Computed values

Compound & Space group & Case & Theory & Remark & Result & experiment \\
\hline
chalcopyrite copper aluminum disulfide & I-42d, tetragonal & r2SCAN-optimized structure & mBJ & - & calculated smallest direct gap 2.50 eV & band gap = 3.5 eV (chalcopyrite, 298 K) \\
B1 rubidium bromide & - & - & optB88-vdW & without LO-TO splitting & highest-frequency Γ mode without LO–TO splitting 94 cm⁻¹ & RbBr (Fm-3m): highest zone-centre phonon = 88 cm⁻¹ (film, far-infrared transmission) \\
zinc-blende BP & F-43m & on the r2SCAN structure & AFQMC & in a supercell of 8 atoms, carried to the infinite crystal by the RPA & V/N 11.6 Å³ per atom & volume = 11.68 Å³/atom (diffraction) \\
tetragonal CsPb2Br5 & I4/mcm, tetragonal & - & HSE06 & - & calculated smallest direct gap 4.20 eV & - \\